Simulation summary

[DFT (PBEsol)] Ga3AuNi4 (P4/mmm) (remark: without LO-TO splitting): top optical phonon = 266 cm⁻¹
[DFT (r2SCAN)] AgY2NaSe4 (P2/m), uniaxial strain ε = -3% along [010] (remark: without LO-TO splitting): top optical phonon = 224 cm⁻¹
[DFT (PBEsol)] NiCrV4 (P4/mmm) (remark: without LO-TO splitting): top optical phonon = 312 cm⁻¹
[hybrid DFT (HSE06)] AlTa2C (R3m) (remark: without LO-TO splitting): top optical phonon = 690 cm⁻¹
[DFT (r2SCAN)] OsCsF6 (R-3m), +1.2% [1-100]/[11-20] shear strain (remark: without LO-TO splitting): top optical phonon = 677 cm⁻¹
[DFT (PBEsol)] Cs6Te2SeS (P3), keeping the Fr6Te2SeS lattice (remark: without LO-TO splitting): top optical phonon = 360 cm⁻¹
[rigid-ion Morse (force field)] CaSr2O3 (P-3m1), +1% isotropic strain within the (0001) plane (remark: without LO-TO splitting): top optical phonon = 498 cm⁻¹
[SevenNet-l3i5 (machine-learned potential)] rutile VO2 (P42/mnm) (remark: doubtful: it relaxed to a cell whose proportions differ from the given one's by over 8%; without LO-TO splitting): top optical phonon = 707 cm⁻¹ [measured: VO2 (low-temperature phase, P21/c): highest zone-centre phonon 710 cm⁻¹ (infrared-active, E perpendicular to a_m, infrared spectroscopy)]
[DFT (r2SCAN)] RhKF6 (R-3), at p = 20 GPa (remark: without LO-TO splitting): top optical phonon = 691 cm⁻¹
[hybrid DFT (HSE06)] epsilon-In2S3, at p = 4 GPa (remark: without LO-TO splitting): top optical phonon = 369 cm⁻¹ [measured: In2S3 (beta, I41/amd) at ambient pressure: highest zone-centre phonon 368 cm⁻¹ (300 K, Raman)]
[DFT (r2SCAN)] AuIr5 (P4/mmm) (remark: without LO-TO splitting): top optical phonon = 200 cm⁻¹
[DFT (PBEsol)] Pb4HgS5 (I4) (remark: without LO-TO splitting): top optical phonon = 223 cm⁻¹
[hybrid DFT (HSE06)] InRh3 (Pm-3m), keeping the Pt3In lattice (remark: without LO-TO splitting): top optical phonon = 185 cm⁻¹
[PET-OMat-S (machine-learned potential)] PbRhTa (F-43m) (remark: without LO-TO splitting): top optical phonon = 194 cm⁻¹
[DFT (r2SCAN)] Ba2Ni2In (R-3m) (remark: without LO-TO splitting): top optical phonon = 210 cm⁻¹
[DFT (PBEsol)] CsAuCdTe2 (Cmme) (remark: without LO-TO splitting): top optical phonon = 195 cm⁻¹